Simulation summary

In the lab, unstrained C (Fd-3m) shows a volume of 5.67 Å³/atom (313 K, diffraction). Within DFT-LDA, C in Fd-3m (+2% equibiaxial strain in (001)) is found to have a mean atomic volume of 5.8 Å^3/atom.

Within MACE-MPA-0 (machine-learned potential), ScZnGaC2 in P-4m2 is found to have a mean atomic volume of 14.0 Å^3/atom.

Nb3W3C2N4 in Cm (+0.75% equibiaxial strain in (001)) was studied in SevenNet-0 (machine-learned potential), where its mean atomic volume equals 10.9 Å^3/atom.

Measurements on MnGeO3 (Pbca) at ambient pressure find a volume of 12.20 Å³/atom (diffraction). ilmenite-type MnGeO3 in R-3 (at 10 GPa) was studied in SevenNet-l3i5 (machine-learned potential), where its mean atomic volume equals 10.4 Å^3/atom.

As measured, Pr2CuO4 (I4/mmm) at ambient pressure has a volume of 13.69 Å³/atom (diffraction). T′-Pr2CuO4 (at 2.5 GPa) was studied in PET-OMat-S (machine-learned potential), where its mean atomic volume equals 14.0 Å^3/atom.

Within rev-vdW-DF2, GeBi2Sb2Te7 in P-3m1 (+1% equibiaxial strain in (0001)) is found to have a mean atomic volume of 32.7 Å^3/atom.

Experimentally, Li2AuGa (F-43m) has a volume of 14.81 Å³/atom (diffraction). Li2AuGa in F-43m was studied in DFT (PBE), where its mean atomic volume equals 15.2 Å^3/atom.

InAlNAs in Pmm2 was studied in DFT (PBEsol), where its mean atomic volume equals 18.2 Å^3/atom.

Within DFT (PBE), NbWO5 in I4mm (at 2 GPa) is found to have a mean atomic volume of 18.4 Å^3/atom.

When unstrained In2O3 (R-3c) is measured, the volume is 12.61 Å³/atom (diffraction). Within DFT (PBEsol), corundum-type In2O3 (uniaxial strain ∥ [11-20]: +2.25%) is found to have a mean atomic volume of 12.9 Å^3/atom.

TiRuPtAl in P4mm was studied in DFT (PBE), where its mean atomic volume equals 14.7 Å^3/atom.

Si2GeSn in P3m1 (uniaxial strain ∥ [1-100]: -2.25%) was studied in WC, where its mean atomic volume equals 24.1 Å^3/atom.

Within PET-MAD-S 1.6 (machine-learned potential), LuPdIn in P-62m (-1% equibiaxial strain in (0001)) is found to have a mean atomic volume of 20.6 Å^3/atom.

Within DFT (PBEsol), HfTiO4 in P-4m2 is found to have a mean atomic volume of 10.2 Å^3/atom.

Ge3TiO8 in Immm was studied in MACE-MPA-0 (machine-learned potential), where its mean atomic volume equals 10.0 Å^3/atom.

Fe2BiAsO6 in R3 (+3% equibiaxial strain in (0001)) was studied in DFT (PBEsol), where its mean atomic volume equals 12.2 Å^3/atom.